Simulation summary

Zr6FeTe2 (P-62m), +1.5% (0001) biaxial strain; PBE; lattice parameter a: 7.952 angstrom; lattice parameter c: 3.560 angstrom; density: 7.313 g cm⁻³; mean nearest-neighbour distance: 2.828 angstrom; shortest bond length from Fe to its first coordination sphere: 2.603 angstrom; distance from Fe to its farthest first-shell neighbor: 2.603 angstrom; vs lab value: unstrained Zr6FeTe2 (P-62m): a = 7.757, c = 3.625 Å (powder XRD)
α-SnSe (Pnma), +2.25% uniaxial strain along [010]; rev-vdW-DF2; lattice parameter a: 11.73 angstrom; length of lattice vector b: 4.300 angstrom; lattice parameter c: 4.362 angstrom; density: 5.965 g cm⁻³; mean nearest-neighbour distance: 2.767 angstrom; shortest bond length from Se to its first coordination sphere: 2.767 angstrom; vs lab value: SnSe (orthorhombic Pnma layered): a = 11.501, b = 4.153, c = 4.445 Å (295 K, earlier experimental crystal structure, on the paper's own axes); unstrained SnSe (orthorhombic, Pnma): density = 6.179 g/cm³ (300 K)
MoB2 (P63/mmc), at a pressure of 8 GPa; PBEsol; lattice parameter a: 2.972 angstrom; lattice parameter c: 13.78 angstrom; density: 7.405 g cm⁻³; mean nearest-neighbour distance: 1.914 angstrom; shortest bond length from B to its first coordination sphere: 1.716 angstrom; distance from B to its farthest first-shell neighbor: 1.830 angstrom; vs lab value: MoB2 (phase not stated) at ambient pressure: density = 7.78 g/cm³ (X-ray density)
ZrMoGeSi3 (Amm2), -1.5% uniaxial deformation along [100]; PBEsol; lattice parameter a: 4.576 angstrom; length of lattice vector b: 4.696 angstrom; lattice parameter c: 8.332 angstrom; density: 6.382 g cm⁻³; mean nearest-neighbour distance: 2.664 angstrom; shortest bond length from Mo to its first coordination sphere: 2.672 angstrom
Mg9Tb11Ni4 (Cmmm); PBE; lattice parameter a: 14.60 angstrom; length of lattice vector b: 22.09 angstrom; lattice parameter c: 3.638 angstrom
SnSi4C2Ge3 (Cm), -2% (001) biaxial strain; r2SCAN; lattice parameter a: 11.97 angstrom; length of lattice vector b: 3.587 angstrom; lattice parameter c: 9.009 angstrom; density: 4.612 g cm⁻³; mean nearest-neighbour distance: 2.065 angstrom; shortest bond length from Si to its first coordination sphere: 1.874 angstrom
Pt6Si5 (P21/m); r2SCAN; lattice parameter a: 6.182 angstrom; length of lattice vector b: 3.529 angstrom; lattice parameter c: 15.48 angstrom; density: 12.92 g cm⁻³; mean nearest-neighbour distance: 2.399 angstrom; β (conventional cell): 93.44 deg; vs lab value: density = 13.373 g/cm³ (X-ray)
In2PI (R3m); PBE+D3(BJ); lattice parameter a: 4.201 angstrom; lattice parameter c: 26.29 angstrom; density: 4.804 g cm⁻³; mean nearest-neighbour distance: 2.784 angstrom; shortest bond length from I to its first coordination sphere: 3.083 angstrom; distance from I to its farthest first-shell neighbor: 3.083 angstrom
LiCoOSe (R3m), at 6 GPa; PBEsol; lattice parameter a: 3.099 angstrom; lattice parameter c: 16.27 angstrom; density: 5.920 g cm⁻³; mean nearest-neighbour distance: 2.053 angstrom; shortest bond length from Co to its first coordination sphere: 2.100 angstrom; distance from Co to its farthest first-shell neighbor: 2.223 angstrom
Pt3TeSSe4 (Cm), at 1 GPa; r2SCAN+D3(BJ); lattice parameter a: 12.09 angstrom; length of lattice vector b: 3.751 angstrom; lattice parameter c: 8.312 angstrom; density: 9.408 g cm⁻³; mean nearest-neighbour distance: 2.490 angstrom; shortest bond length from Se to its first coordination sphere: 2.506 angstrom
L12 AuCu3 (Pm-3m); r2SCAN; lattice parameter a: 3.738 angstrom; density: 12.33 g cm⁻³; mean nearest-neighbour distance: 2.643 angstrom; shortest bond length from Au to its first coordination sphere: 2.643 angstrom; distance from Au to its farthest first-shell neighbor: 2.643 angstrom; vs lab value: a = 3.743 Å (quoted from Okamoto et al.)
Ru4IrNi3 (Fmm2), -2% (010) biaxial strain; PBEsol; lattice parameter a: 5.159 angstrom; length of lattice vector b: 8.413 angstrom; lattice parameter c: 8.965 angstrom; density: 13.19 g cm⁻³; mean nearest-neighbour distance: 2.552 angstrom; shortest bond length from Ir to its first coordination sphere: 2.570 angstrom